Simulation summary

| compound | symmetry | system | lab value | method | remark | highest optical phonon frequency at Γ [cm⁻¹] |
|---|---|---|---|---|---|---|
| Nb2Ru | I4/mmm | - | - | PET-OMAD-S (machine-learned potential) | without LO-TO splitting | 242 |
| rhombohedral CdGe2As2 | R-3m | - | - | DFT (LDA) | without LO-TO splitting | 211 |
| tetragonal Ba-Zn-In compound BaZnIn3 | I-4m2 | - | - | hybrid DFT (HSE06) | without LO-TO splitting | 153 |
| ScBiS | P4/nmm | - | - | hybrid DFT (HSE06) | without LO-TO splitting | 318 |
| MgB2C2 | Pnnm | at 15 GPa | - | DFT (r2SCAN) | without LO-TO splitting | 1225 |
| SnO2 | I4/m | on the lattice of PbO2 | unstrained SnO2 (rutile, P42/mnm): highest zone-centre phonon = 779.5 cm⁻¹ (powder, 80 K, Raman spectroscopy) | SevenNet-0+D3(BJ) (machine-learned potential) | without LO-TO splitting | 555 |
| tetragonal Mg-Sc-Cu compound Mg2Sc2Cu | I4/mmm | -1.5% uniaxial strain along [100], other dimensions held | - | DFT (PBEsol) | without LO-TO splitting | 265 |
| AuCd2AlSe4 | I-42m | on the lattice of AgCd2AlSe4 | - | DFT (r2SCAN) | without LO-TO splitting | 340 |
| OsSi2 | Fm-3m | - | - | DFT (PBEsol) | without LO-TO splitting | 295 |
| orthorhombic Ir-Cu-Ga-Al compound IrCuGaAl | Cmme | - | - | DFT (PBEsol) | without LO-TO splitting | 318 |
| tetragonal ordered Cd0.5Hg0.5Te | I-42d | - | - | DFT (PBEsol) | without LO-TO splitting | 151 |
| monoclinic Ga4PN2Sb | Pm | - | - | SevenNet-0 (machine-learned potential) | doubtful: it relaxed to a cell whose proportions differ from the given one's by over 8%; without LO-TO splitting | 353 |